First-principles data

formula & symmetry & system & experimental value & method & remark & valence band maximum below the vacuum level [eV] \\
\hline
tetragonal ordered Hg$_{0.75}$Zn$_{0.25}$Te(100) slab & I-42m & t$_{film}$ = 9.6 Å & - & PBEsol & - & 5.22 \\
InAlSe$_3$ & - & 2D sheet & - & r2SCAN+rVV10 & doubtful & 6.53 \\
triclinic GaSe$_2$ & P-1 & 2D sheet, thickness of 2 layers & - & rVV10 & - & 4.89 \\
tetragonal ordered GaAs$_{0.5}$Sb$_{0.5}$(110) slab & I-42d & t$_{film}$ = 8.4 Å & - & PBEsol & - & 4.77 \\
hexagonal germanium monosulfide & P6$_3$mc & 2D sheet, thickness of 3 layers & GeS (orthorhombic layered, Pnma): ionisation energy = 5.74 eV (XPS) & LDA & doubtful & 5.52 \\
monoclinic aluminum niobate(110) slab & C2/c & t$_{film}$ = 8.6 Å & - & LAK & - & 6.58 \\
orthorhombic ordered CdS$_{0.2}$Te$_{0.8}$(100) slab & Imm2 & t$_{film}$ = 9.0 Å & - & PBEsol & - & 5.41 \\
hexagonal MgZnSSe(10-10) slab & P6$_3$mc & t$_{film}$ = 3.5 Å & - & r2SCAN & - & 6.17 \\